Calculations on YLiOS (P3m1) with DFT (r2SCAN) yield a V/N of 18 Å3/atom. As measured, unstrained CaSi2 (P-3m1) has a volume of 22.25 Å³/atom (diffraction). With DFT-PBEsol, we obtain for EuGe2-type calcium disilicide (biaxial ε_∥ = -1.5%, (11-20) plane) a V/N of 20 Å3/atom. Calculations on orthorhombic Ge5La2Mn3 (Ibam) with DFT-PBE yield a V/N of 19 Å3/atom. With PBE+D3(BJ), we obtain for Bi2TeSe (P3m1) (-1% biaxial strain in the (0001) plane) a V/N of 31 Å3/atom. Calculations on HfGeSi2O8 (Immm) with LAK yield a V/N of 9 Å3/atom. Calculations on tetragonal ordered Na2S0.5Se0.5 (P4/mmm) with r2SCAN+D3(BJ) yield a V/N of 24 Å3/atom. Calculations on monoclinic ordered In0.25Ga0.25Al0.5N (Pm) with DFT-PBEsol yield a V/N of 12 Å3/atom. In the lab, TiTe2 (P-3m1) shows a volume of 26.76 Å³/atom (diffraction). With DFT (LDA), we obtain for 1T-titanium ditelluride (P-3m1) a V/N of 24 Å3/atom.